LAK run on CaRuO3 (I4/mcm) finished: calculated band gap Eg = 0.00 eV; vs experimental value: CaRuO3 (Pnma): band gap 0 eV (a metal, no gap)
DFT-LDA run on Al2SeS, sheet, lattice fixed to that of Ga2SeS finished: lowest optical phonon frequency at Γ (imaginary shown as negative) = 70.29 cm⁻¹